First-principles data

Q: What does PBEsol give for a (100)-oriented film of NbAl₃ (thickness ~8 Å, W replacing the outermost Al atoms)?
A: The electronic density of states near the Fermi level (within about 0.2 eV) is 0.752 states/eV per atom.

Q: What does PBE give for ordered In₀.₅Al₀.₅P₀.₇₅As₀.₂₅ in Cm?
A: The CBM effective mass is 0.10 m_e.

Q: What does r2SCAN give for SrCaOsH₆ in F-43m?
A: The cell parameter a is 7.435 angstrom, the ρ is 5.236 g/cm3, the mean NN distance is 1.925 angstrom and the shortest interatomic distance is 1.723 angstrom.

Task: estimate the LDA result for the (11-20) surface of Sn2Si3C4Ge in P3m1 (5.2 Å film).
Answer: electronic density of states near the Fermi level (within about 0.2 eV) 0.275 states/eV per atom

Task: estimate the PBE result for In₂GaN₂As in C2.
Answer: electronic density of states near the Fermi level (within about 0.4 eV) 0.159 states/eV per atom

Q: What does r2SCAN give for the point defect Pd_Ir (q = 0) in IrPdGe in P4/nmm (24 atoms per supercell)?
A: The electronic density of states near the Fermi level (within about 0.4 eV) is 0.550 states/eV per atom.

Task: estimate the r2SCAN+rVV10 result for ordered In₀.₅Ga₀.₅Se in P6₃mc.
Answer: harmonic average of the effective mass of holes over crystal directions 0.216 m_e

Q: What does PBEsol give for the point defect Pb_Ag in La₂AgCuSi₂ in P-6m2 (sublattice concentration 1/4)?
A: The substitution energy is 0.15 eV.

Task: estimate the PBE result for a freestanding sheet of In₆TeS₂Se₃ (remark: doubtful).
Answer: E_vac − E_CBM 4.39 eV

Q: What does PBEsol give for the point defect Al_Ti (q = 0) in TiTaAg₃Al₃ in Pmm2 (supercell size: 32 atoms, reference: pure elements)?
A: The formation energy E_f is -0.19 eV.

Q: What does r2SCAN give for Ba₂RuSnO₆ in P4/mmm (remark: doubtful)?
A: The largest atomic spin magnetic moment is 1.123 Bohr magnetons.

Q: What does LDA give for a Cs₄RhCuC₄(11-20) slab in P-3m1 (d_slab = 11.2 Å) (remark: doubtful: it includes the strain energy of another functional's geometry)?
A: The surface energy per unit area is 0.37 J m⁻².

Q: What does optB86b-vdW+U give for a sheet of SnCuO2 in P4mm (2 layers) (remark: doubtful: the k-mesh, or the interpolation on it, may be too coarse)?
A: The electronic density of states near the Fermi level (within about 0.2 eV) is 0.383 states/eV per atom.

Task: estimate the PBE result for a (100)-oriented film of MnFeGe₄ (thickness ~9 Å, Pb replacing the outermost Ge atoms).
Answer: E_vac − EF 3.83 eV

Task: estimate the PBE result for the (110) surface of TaRuNiAl in P4mm (4.3 Å film).
Answer: electronic density of states near the Fermi level (within about 0.2 eV) 0.680 states/eV per atom

Q: What does PBE give for the point defect C_N in ordered MgSn₀.₅Si₀.₅N₂ in I-4 (sublattice concentration 1/20)?
A: The cell parameter a is 4.755 angstrom, the c-axis length is 8.920 angstrom, the average nearest-neighbor distance at the doped site is 1.856 angstrom and the ΔV/V (per-atom volumes) is 0.891 %.

Q: What does LDA give for ZnSiN₂ in P3m1?
A: The calculated energy gap is 0.64 eV.

Task: estimate the PBEsol result for PbTiO3 in I4/mcm.
Answer: average electronic part of the relative permittivity 8.646 and n∞ (orientational average) 2.941
When PbTiO3 (P4mm) is measured, the electronic permittivity is 7 (300 K). When PbTiO3 (tetragonal, P4mm) is measured, the refractive index is 2.75 (at 589 nm).

Task: estimate the PBEsol result for ordered InP₀.₆As₀.₄ in R3m (remark: without LO-TO splitting).
Answer: maximum zone-center phonon frequency (no LO-TO splitting) 322 cm-1

Task: estimate the PBE result for ScTaC₂ in R-3m (remark: doubtful: it includes the strain energy of another functional's geometry).
Answer: E_f -0.75 eV per atom

Q: What does LDA give for a CsCl-type RhAl(110) slab (d_slab = 8.5 Å)?
A: The E_vac − EF is 4.91 eV.

Task: estimate the r2SCAN result for Sr₂CaMgC₄O₁₂ in Pm.
Answer: ρ 3.402 g/cm3, mean NN distance 1.508 angstrom, cell parameter a 6.455 angstrom, b-axis lattice constant 5.091 angstrom, c-axis length 7.129 angstrom and conventional unit cell angle β 91.76 deg

Task: estimate the PBEsol result for CdHgTe2 in P3m1.
Answer: cell parameter a 4.597 angstrom and c-axis length 7.535 angstrom

Task: estimate the EAM (force field) result for bcc Fe.
Answer: longitudinal wave velocity of the polycrystalline aggregate 5.995 km/s, polycrystalline shear wave velocity 3.204 km/s and Debye temperature ΘD from the average sound velocity 470.1 K
In the lab, it shows a longitudinal speed of sound of 5.95 km/s (polycrystal, 295 K), a transverse speed of sound of 3.24 km/s (α, 298 K) and a Debye temperature of 453 K (calorimetric, heat capacity Debye fit).

Q: What does PBEsol give for Nb₄CN₂ in I-4m2?
A: The C33 is 569.8 GPa and the C44 is 109.7 GPa.

Task: estimate the RPBE result for P substituting for O (next to 1 Mg and 3 Mo) in Mg2Mo3O8 in P63mc (1 in 16) (remark: doubtful: it includes the strain energy of another functional's geometry).
Answer: substitution energy 4.43 eV

Task: estimate the PBEsol result for Cd₃Se₂Te in Cmc2₁.
Answer: calculated largest energy gap near the Fermi level 0.573 eV and calculated occupied-unoccupied gap 0.573 eV

Task: estimate the PBE result for ordered Mg₀.₆Zn₀.₄O in Immm.
Answer: cell parameter a 3.036 angstrom, b-axis lattice constant 4.281 angstrom, c-axis length 15.14 angstrom, ρ 4.787 g/cm3, mean NN distance 2.126 angstrom and shortest interatomic distance 2.117 angstrom

Q: What does PBE give for the point defect Cd_In in InGaAlP₃ in P3m1 (sublattice concentration 1/4)?
A: The cell parameter a is 3.970 angstrom, the c-axis length is 9.907 angstrom, the mean distance between the dopant and its 4 nearest neighbours is 2.531 angstrom and the ΔV/V (per-atom volumes) is -0.445 %.

Task: estimate the PBEsol result for the point defect In_Sn in HfNiSn half-Heusler (sublattice concentration 1/8).
Answer: calculated largest energy gap near the Fermi level 0.357 eV and calculated occupied-unoccupied gap 0.000 eV
As measured, HfNiSn (half-Heusler, F-43m) has a band gap of 0.22 eV (approximate, undoped).

Q: What does PBEsol give for a Li₄SrN₂(110) slab in I4₁/amd (d_slab = 4.0 Å)?
A: The E_vac − EF is 2.92 eV.

Q: What does LDA give for a Zr₂AlN(10-10) slab in P6₃/mmc (d_slab = 14.0 Å) (remark: doubtful: it includes the strain energy of another functional's geometry)?
A: The surface energy per unit area is 2.55 J m⁻².